| formula | symmetry | case | expt. | theory | remark | result |
|---|---|---|---|---|---|---|
| FeIr2Pt intermetallic | I-4m2, tetragonal | Co on the Fe site (Co_Fe), 1 in 8 | - | PET-OMat-S (machine-learned potential) | - | substitution energy E_sub 0.28 eV |
| chalcopyrite AgAlS2 | - | W on the Al site (W_Al), 1 in 10 | - | PBEsol | - | total magnetic moment per cell 1 Bohr magnetons; maximum spin magnetic moment on a single atom 0.487 Bohr magnetons |
| Y2CoAg | P4/mmm | (110) surface, 4.7 Å film | - | LDA+SOC | doubtful: it includes the strain energy of another functional's geometry | surface energy per unit area 1.07 J/m² |
| Ba6PtS5 | C2/m | Cl substituting for S (site 3 of 3), 1 in 15 | - | HSE06 | - | calculated largest energy gap near the Fermi level 3.105 eV; total magnetic moment per cell 1 Bohr magnetons; maximum spin magnetic moment on a single atom 0.029 Bohr magnetons |
| tin bismuth selenide SnBiSe | P3m1, trigonal | - | - | HSE06 | doubtful: it includes the strain energy of another functional's geometry | ΔHf -0.23 eV per atom |
| indium gallium fluoride InGaF6 | R-3, rhombohedral | (11-20) face, 12.9 Å film | - | HSE06 | - | surface energy per unit area 0.71 J/m² |
| Cd2S4SeZn3(100) surface | Imm2, orthorhombic | 3.9 Å film | - | HISS | - | conduction band minimum below the vacuum level 3.13 eV |
| Ag12InAl3 intermetallic | P4/mmm, tetragonal | neutral vacancy on the Ag sublattice (V_Ag) (site 2 of 5), 32-atom cell, from the pure elements | - | TM | doubtful: it includes the strain energy of another functional's geometry | E_form 1.29 eV |
| hafnium sulfide HfS | I41md, tetragonal | (110) face, 3.6 Å film | - | r2SCAN+D3(BJ) | - | WF 3.13 eV |
| S7Sn4Te | - | neutral vacancy on the Sn sublattice (V_Sn) (next to 6 S) in a sheet, 36-atom cell | - | SCAN+rVV10 | doubtful | conduction band minimum below the vacuum level 5.47 eV |
| potassium gadolinium sulfide KGdS2 | R-3m, rhombohedral | (11-20) face, 8.1 Å film | KGdS2 (R-3m): band gap 3.76 eV (doped, band edge in photoluminescence excitation) | HSE06 | - | calculated VBM–CBM gap 3.23 eV |
| AsGa3InP3(11-20) surface | R3m, rhombohedral | 4.0 Å film | - | PBEsol | - | ionization potential (IP) 5.48 eV |